Calculated properties

r2SCAN+rVV10 run on cesium zinc phosphide Cs₄ZnP₂ [R3̄m] finished: mass density = 3.74 g cm⁻³, energy relative to competing phases = -97 meV/atom, cohesive energy of the solid = 2.23 eV/atom
r2SCAN run on magnesium tungsten oxide (MgWO₄) [C2/m] finished: enthalpy of formation = -2.62 eV/atom [expt.: MgWO4 (P2/c): formation enthalpy -1517 kJ/mol (298 K, Kubaschewski's thermochemical tables)]
r2SCAN+rVV10 run on CsBiSb [C2/m] finished: mass density = 6.20 g cm⁻³, energy relative to competing phases = 37 meV/atom, cohesive energy of the solid = 2.42 eV/atom
r2SCAN run on terbium nickel silicide TbNi₂Si₆ [Cmcm] finished: enthalpy of formation = -0.44 eV/atom